Simulation summary

## CaGa2As2O7 in R32
HSE06 results
calculated band gap: 5.28 eV

## Mg2ScCr3S8 in R-3m
HSE06 results
calculated band gap: 2.63 eV

## RaSm2W4O16 in C2/c
HSE06 results
remark: 4f levels left out
calculated band gap: 5.51 eV

## YSb3Te6 in R-3m, No. 166
HSE06 results
calculated band gap: 1.07 eV

## Ba2ZrS4 in Pnma, no spin
r2SCANh results
calculated band gap: 3.36 eV

## Sr3Cu2Sc2O5S2 in I4/mmm, No. 139
PBE0 results
calculated band gap: 3.76 eV
expt.: band gap 3.3 eV (polycrystal, 295 K, diffuse reflectance)

## Ag2BeSnS4 in I-4, No. 82
HSE06 results
calculated band gap: 2.08 eV

## Cs4ZrTe4 in P-1
HSE06 results
calculated band gap: 2.91 eV